Computed values

At the RPA@PBEsol level, C15 Co2La (remark: doubtful: it includes the strain energy of another functional's geometry) shows a formation energy of 0.09 eV per atom.
At the LDA level, Ba4GeP (P4/mmm) shows a density of states within about 0.2 eV of the Fermi level of 0.799 states/eV per atom.
According to GGA-PBEsol, tetragonal Mo4Nb5Rh2Ta (I4/mmm, tetragonal) has a volume of 16.1 Å³ per atom.
At the DD-r²SCANH level, Na2YSbSe4 (P2/m) shows a calculated smallest direct gap of 2.225 eV.
At the EAM (force field) level, orthorhombic Pd2Pt (Cmcm, orthorhombic) (-4.5% [001] uniaxial strain) shows an energy relative to the unstrained cell of 10.44 meV/atom and a uniaxial stress, positive in tension of -4.609 GPa.
At the r²SCAN level, Ti2Pd2GeSi (R3m) shows a lowest optical phonon at the zone centre (negative if imaginary) of 65.44 cm⁻¹.
At the r²SCAN level, rhombohedral As2GaIn4Sb3 (R3m, rhombohedral) shows a lowest optical phonon at the zone centre (negative if imaginary) of 27.63 cm⁻¹, a mean lattice thermal conductivity at 300 K of 11.11 W/(m K), a lattice thermal conductivity across the c axis at 300 K of 12.01 W/(m K) and a mean lattice thermal conductivity at 300 K with a single isotope of each element of 11.17 W/(m K).
According to PET-OMat-S (machine-learned potential), rhombohedral CdGaSbSe (R3m, rhombohedral) has an elastic constant C44 of 17.84 GPa, a Poisson's ratio (Hill average) of 0.295, a longitudinal speed of sound in a polycrystal of 3.617 km/s, a transverse speed of sound in a polycrystal of 1.951 km/s and an elastic Debye temperature of 208.6 K.
According to GGA-PBEsol, Y5Zn (P4/mmm) has a bulk modulus of 46 GPa.
According to PET-OMAD-S (machine-learned potential), orthorhombic CGe3Si6 (Imm2, orthorhombic) has an elastic Debye temperature of 485.1 K.
According to SevenNet-0 (machine-learned potential), orthorhombic Ag4PdPt (Pmmm, orthorhombic) has a lowest optical phonon at the zone centre (negative if imaginary) of 30.65 cm⁻¹.
According to r²SCAN+D3(BJ), rhombohedral Al2CdS4 (R-3m, rhombohedral) (with the lattice vectors of MgAl2S4) has a mean distance to the nearest neighbour of 2.260 Å and a mean distance from the Cd site to its 6 nearest neighbours of 2.603 Å.
At the SCAN+rVV10 level, rhombohedral Bi2Pb3S6 (R-3m, rhombohedral) shows a hole mass (harmonic mean over directions) of 1.613 m_e.
At the r²SCAN level, orthorhombic InSTe (Cmcm, orthorhombic) (pressure: 3 GPa) shows a volume of 25.2 Å³ per atom.
According to LDA, 1T-S2V has a magnetic moment of 0.00 μB per atom.
According to LDA, cubic Li (Im-3m, cubic) has a volume of 18.5 Å³ per atom. Measurements on Li (Im-3m) find a volume of 21.05 Å³/atom (20 K, diffraction).